## tetragonal NaRbS(100) slab (space group P4/nmm), 11.6-Å-thick slab
WC results
remark: doubtful: it includes the strain energy of another functional's geometry
surface energy: 0.4 J/m^2

## tetragonal Ac$_3$O$_4$I (space group P4/mmm)
HSE results
calculated largest energy gap near the Fermi level: 3.976 eV
calculated electronic gap between occupied and empty levels: 3.976 eV

## orthorhombic Mo$_3$NbTi$_2$ (space group Amm2)
HSE results
remark: doubtful: it includes the strain energy of another functional's geometry
ΔH$_f$: -0.1 eV/atom

## hexagonal NiRbBr$_3$(10$\bar{1}$0) slab (space group P6$_3$/mmc), 6.3-Å-thick slab
PBEsol+SOC results
remark: not the ground state
magnetization M: 0.4 μB/atom

## BaTi4S8 (space group R-3m)
GGA-PBEsol results
average DOS within approximately ±0.4 eV of the Fermi level: 0.483 states/eV per atom

## monoclinic RhAgF$_5$ (space group C2/c), point defect v$_\text{Rh}^{×}$, 28-atom supercell
HSE results
average DOS within approximately ±0.4 eV of the Fermi level: 0.083 states/eV per atom
spin polarization around the Fermi energy: -97.80 %
total magnetization of the cell: 3 Bohr magnetons
largest single-site spin moment (m$_{max}$): 0.626 Bohr magnetons

## orthorhombic Pt$_2$Sr$_2$SbAs$_3$ (space group Amm2)
PET-OMat-S (machine-learned potential) results
maximum zone-centre vibrational frequency of the computational cell: 197.9 1/cm

## monoclinic Na$_2$HSI (space group P2$_1$/m), point defect Cl$_\text{S}$, site fraction 1/8
RS-DDH results
remark: doubtful: differences from other cells or methods may come from unequal k-meshes, smearings or other settings
largest single-site spin moment (m$_{max}$): 0.308 Bohr magnetons

## tetragonal InTi$_3$ (space group I4/mmm)
MACE-MPA-0 (machine-learned potential) results
ΔH$_f$: -0.1 eV/atom

## trigonal SnPbMgSe$_3$ (space group P3m1), point defect v$_\text{Se}^{×}$ (next to 3 Pb and 3 Sn), 54-atom supercell
DD-RSH-CAM results
calculated largest energy gap near the Fermi level: 0.857 eV
calculated electronic gap between occupied and empty levels: 0.857 eV

## Ba2IrO4 (space group P4/mmm), N substituting for O, 1 in 16
HSE results
remark: not the ground state
calculated largest energy gap near the Fermi level: 1.801 eV
calculated electronic gap between occupied and empty levels: 1.801 eV
total magnetization of the cell: 9 Bohr magnetons
largest single-site spin moment (m$_{max}$): 1.415 Bohr magnetons
measured: Ba2IrO4 (I4/mmm): band gap = 0.11 eV (film, 295 K, optical absorption edge)

## rock-salt SrPo(001) slab, 13.5-Å-thick slab
v2-sregTM results
electron affinity: 2.7 eV